When W₂Mo₂Si₇Ge (I4mm, tetragonal) is calculated with HSEsol, the theoretical band-gap energy is 0.00 eV.
We ran r2SCAN on FeRu3 (C2/m) (remark: not the ground state) and found that its enthalpy of formation is 0.16 eV/atom.
When sodium barium antimonide (NaBaSb) (F-43m, cubic) is calculated with MS2, the cell volume per atom is 40.7 Å3/atom.
When MgSc2GeO6 (P-3m1) (+0.8% biaxial strain in the (0001) plane) is calculated with PBEsol, the frequency of the lowest Γ-point optical mode (negative values denote imaginary frequencies) is 63.13 cm^-1.
When cadmium mercury zinc selenide (Cd₂HgZnSe₄) (Cm, monoclinic) ((001) plane strained biaxially by -0.8%) is calculated with B3PW91, the theoretical band-gap energy is 1.40 eV.
We ran r2SCAN on Ni6Ge2Si (P-6) and found that its enthalpy of formation is -0.34 eV/atom.
When indium gallium aluminum nitride (InGa₃Al₂N₆) (Pmm2, orthorhombic) is calculated with PBEsol, the hole effective mass (harmonic mean over directions) is 0.873 mₑ, the polycrystalline shear modulus in the Voigt-Reuss-Hill approximation is 97.83 GPa, the Hill Young's modulus EH is 248.8 GPa, the νH is 0.271 and the estimated Vickers hardness (empirical correlation) is 14.77 GPa.
Experiment gives GaN (zincblende, F-43m) a hole mobility of 350 cm²/(V s) (300 K, p-type, acceptor concentration 1e13 cm-3). Experiment gives unstrained GaN (β, F-43m) an electron mobility of 760 cm²/(V s) (300 K). When zinc-blende GaN (F-43m) (-2.4% biaxial strain in the (001) plane) is calculated with PBEsol on HSE06 bands + spin-orbit coupling, the mean mobility of electrons over crystal directions at 300 K is 2007 cm²/Vs, the average in-plane electron mobility at 300 K (strain plane) is 2017 cm²/Vs, the 300 K electron mobility, perpendicular to the plane of strain is 1987 cm²/Vs, the μh (300 K, directional average) is 148.7 cm²/Vs, the mean mobility of holes parallel to the strained plane at 300 K is 160.8 cm²/Vs and the μh (300 K, perpendicular to the strained plane) is 124.3 cm²/Vs.
We ran PBEsol on hafnium titanium rhodium arsenide (Hf₃TiRh₄As₄) (P-43m, cubic) and found that its cell volume per atom is 17.7 Å3/atom.
When WCu (P4/mmm) is calculated with r2SCAN, the intrinsic resistivity at 300 K is 15.4 μΩ cm.
When B₄AlSb₃As₂ (Imm2, orthorhombic) (+2.25% [001] uniaxial strain, lateral dimensions fixed) is calculated with r2SCAN+rVV10, the theoretical band-gap energy is 0.00 eV.
When intermetallic InAu₂Bi (Pm, monoclinic) (pressurized to 8 GPa) is calculated with TM, the D(E) averaged from about 0.2 eV below to about 0.2 eV above EF is 0.360 states/eV per atom and the average vF is 10.08 10⁵ m/s.
In experiments on CdTe (F-43m), the highest zone-centre phonon is 141 cm⁻¹ (Raman scattering). When cadmium telluride (CdTe) is calculated with r2SCAN (remark: without LO-TO splitting), the highest-frequency Γ mode without LO–TO splitting is 137 cm^-1.
When intermetallic CaRh₃Ga₂ (P6/mmm, hexagonal) is calculated with HISS+SOC, the theoretical band-gap energy is 0.00 eV.
When Zr2LiS4 (P2/m) (on the lattice of Zr2InS4) is calculated with r2SCAN, the D(E) averaged from about 0.2 eV below to about 0.2 eV above EF is 0.363 states/eV per atom.
When Mg₃GeC₂N₆ (C2/m, monoclinic) is calculated with LDA (remark: doubtful: the cell and its end members may not have kept one structure), the E_mix (ref. MgCN₂ and MgGeN₂, both R-3m) is 236.0 meV/atom.
When cobalt boride (CoB) (Pnma, orthorhombic) ((001) plane strained biaxially by -1.6%) is calculated with r2SCAN+rVV10, the D(E) averaged from about 0.2 eV below to about 0.2 eV above EF is 0.156 states/eV per atom, the E(ε) − E(0) is 6.749 meV/atom and the average in-plane normal stress (+ tensile, − compressive) is -9.211 GPa.
We ran HSE06 on CsVOBr3Cl (P1) and found that its theoretical band-gap energy is 2.09 eV.
When CaHOBr (P6₃mc, hexagonal) is calculated with HLE16, the theoretical band-gap energy is 6.17 eV.
When CsKMg2Sb2 (P4mm) is calculated with HSE06, the theoretical direct band gap is 1.697 eV.
We ran evGW@r2SCAN on barium lanthanum tantalum selenide (Ba₂LaTaSe₆) (R-3, rhombohedral) and found that its theoretical band-gap energy is 1.70 eV.
When intermetallic Sr₂CuZn (R3m, rhombohedral) is calculated with rVV10, the cell volume per atom is 32.5 Å3/atom.
We ran rVV10 on LaHBr₂ (P6₃/mmc, hexagonal) and found that its enthalpy of formation is -1.84 eV/atom.
We ran PBEsol on In3AlP3As (Amm2) (-2.4% biaxial strain in the (010) plane) and found that its E(ε) − E(0) is 11.87 meV/atom and its average in-plane normal stress (+ tensile, − compressive) is -3.236 GPa.
We ran PBEsol on hafnium tantalum carbide (Hf₂TaC₃) (P-3m1, trigonal) and found that its frequency of the lowest Γ-point optical mode (negative values denote imaginary frequencies) is 106.0 cm^-1.
We ran PBEsol on TlCdInI6 (P312) and found that its bulk modulus B0 is 16 GPa.
When Sb₂SO₆ (C2/c, monoclinic) ((010) plane strained biaxially by -2.25%) is calculated with r2SCAN, the frequency of the lowest Γ-point optical mode (negative values denote imaginary frequencies) is 50.81 cm^-1, the average ε∞ is 3.990 and the n∞ (orientational average) is 1.998.
When Pd5Au (P4/mmm) is calculated with r2SCAN+rVV10 (remark: doubtful), the D(E) averaged from about 0.2 eV below to about 0.2 eV above EF is 1.614 states/eV per atom.
When intermetallic VNi₅ (C2/m, monoclinic) (uniaxial strain ∥ [001]: +0.5%) is calculated with PBEsol, the cell volume per atom is 10.6 Å3/atom.
We ran MACE-MPA-0 (machine-learned potential) on intermetallic HfZrV₁₀ (C2/m, monoclinic) ((001) plane strained biaxially by -0.8%) and found that its E(ε) − E(0) is 0.876 meV/atom and its average in-plane normal stress (+ tensile, − compressive) is -1.179 GPa.
When zirconium molybdenum carbide (ZrMoC) (P31m, trigonal) (at the lattice parameters of TiMoC) is calculated with HSE12, the D(E) averaged from about 0.2 eV below to about 0.2 eV above EF is 0.330 states/eV per atom.
When potassium actinium lanthanum telluride (K₂AcLaTe₄) (P2/m, monoclinic) is calculated with HSE06, the theoretical direct band gap is 2.408 eV and the hole effective mass (harmonic mean over directions) is 0.467 mₑ.